Calculated properties

Calculations on stannite Cu2HgSiTe4 (temperature: 900, bands: hse06, carriers: electrons, doping: 19) with phonons at Γ and the response to a field (r2SCAN) yield a static dielectric constant used in AMSET of 17.4 and an effective polar optical phonon energy of 12 meV.
With r2SCAN+rVV10, we obtain for La2ZnO4 (Cmce) a magnetic moment per atom of 0.0 μB per atom.
Calculations on La3GaO6 (Cmc21) with DD-RSH-CAM with spin-orbit coupling yield a calculated excess of the smallest direct bandgap over the fundamental bandgap at the DD-RSH-CAM level of 0.14 eV.
Calculations on In3GaP4 (P-43m) with HSE06 hybrid DFT yield a calculated smallest direct gap of 1.58 eV. Measurements on In0.75Ga0.25P (P63mc) find a band gap of 1.6 eV (nanostructure, 10 K, photoluminescence assigned to band-to-band emission).
Calculations on the (100) surface of defect chalcopyrite CdAl2Te4 (I-4) with r2SCAN meta-GGA yield an ionization potential (IP) of 5.6 eV.
Calculations on orthorhombic distrontium germanide with HSE06 hybrid DFT yield a calculated E_gap of 0.8 eV.
With r2SCAN meta-GGA, we obtain for Na2Ca2TeO6 (C2/m) a lattice thermal conductivity along the most conductive direction at room temperature (BTE, r2SCAN) of 6.95 W/(m·K).
With r2SCAN meta-GGA, we obtain for ScTiNi2Sn2 (R3m) a shear modulus of elasticity of 57 GPa and a Young's modulus of 148 GPa.